Simulation summary

Task: estimate the HSE06+D3 result for tetragonal InBr (I41/amd).
Answer: volume per atom 31 Å³ per atom
Measurements on InBr (Cmcm) find a volume of 32.67 Å³/atom (diffraction).

Task: estimate the LDA result for tetragonal Rb2AgPdCl5 (P4/mmm).
Answer: volume per atom 26 Å³ per atom

Q: What does HSE06 give for orthorhombic Li4(CN2)F2 (Pmna)?
A: The volume per atom is 10 Å³ per atom.

Task: estimate the PBEsol result for orthorhombic PdSiSe (Pca21).
Answer: volume per atom 17 Å³ per atom

Q: What does r2SCAN give for hexagonal In2TiF6 (P63mc)?
A: The volume per atom is 17 Å³ per atom.

Task: estimate the r2SCAN+rVV10 result for monoclinic LuAgTe2 (P2/m).
Answer: volume per atom 30 Å³ per atom

Q: What does PBE give for tetragonal Zr2SiSb3 (P-4m2)?
A: The volume per atom is 22 Å³ per atom.

Q: What does r2SCAN give for ScNiGa2 (Cmcm)?
A: The volume per atom is 15 Å³ per atom.
In the lab, ScNiGa2 (Cmcm) shows a volume of 15.59 Å³/atom (diffraction).

Task: estimate the r2SCAN result for cubic Sc3Ir4In (Im-3m).
Answer: volume per atom 17 Å³ per atom

Q: What does r2SCAN give for CaPtGe (P213)?
A: The volume per atom is 22 Å³ per atom.
Experiment gives CaPtGe (Pnma) a volume of 19.59 Å³/atom (diffraction).

Q: What does r2SCAN+rVV10 give for Pb3O2F2 (Immm)?
A: The volume per atom is 19 Å³ per atom.

Task: estimate the r2SCAN+rVV10 result for orthorhombic AgHgSI (P212121).
Answer: volume per atom 29 Å³ per atom
Experiment gives AgHgSI (Pmma) a volume of 29.06 Å³/atom (diffraction).

Q: What does HSE06 give for orthorhombic KAuS (Cmcm)?
A: The volume per atom is 29 Å³ per atom.
In the lab, it shows a volume of 26.89 Å³/atom (diffraction).

Q: What does r2SCAN+rVV10 give for cubic AlF3 (Fd-3m)?
A: The volume per atom is 14 Å³ per atom.
Experimentally, AlF3 (R-3c) has a volume of 10.90 Å³/atom (diffraction).

Q: What does r2SCAN+rVV10 give for tetragonal LaRu2Al2B (P4/mmm)?
A: The volume per atom is 17 Å³ per atom.
In the lab, LaRu2Al2B (P4/mmm) shows a volume of 16.73 Å³/atom (295 K, diffraction).

Q: What does r2SCAN+rVV10 give for orthorhombic ordered Mg0.5Zn0.5Te (Pmn21)?
A: The volume per atom is 31 Å³ per atom.

Q: What does r2SCAN give for CsRuPt3P2 (I4/mmm)?
A: The volume per atom is 21 Å³ per atom.

Q: What does r2SCAN+rVV10 give for tetragonal K2CoIO6 (I4/mmm)?
A: The volume per atom is 12 Å³ per atom.

Task: estimate the r2SCAN result for TaNb3O10 (P1).
Answer: volume per atom 12 Å³ per atom

Q: What does r2SCAN give for KTiF5 (P4/m)?
A: The volume per atom is 16 Å³ per atom.

Task: estimate the r2SCAN result for MgAuSb (F-43m).
Answer: volume per atom 23 Å³ per atom

Task: estimate the r2SCAN+rVV10 result for triclinic ordered Rb0.5Li0.5BeF3 (P1).
Answer: volume per atom 12 Å³ per atom

Task: estimate the r2SCAN+rVV10 result for brucite Mg(OH)2 (P-3m1).
Answer: volume per atom 8 Å³ per atom
Measurements on Mg(OH)2 (P-3m1) find a volume of 8.15 Å³/atom (diffraction).

Task: estimate the r2SCAN result for Tl3CuI4 (I-43m).
Answer: volume per atom 36 Å³ per atom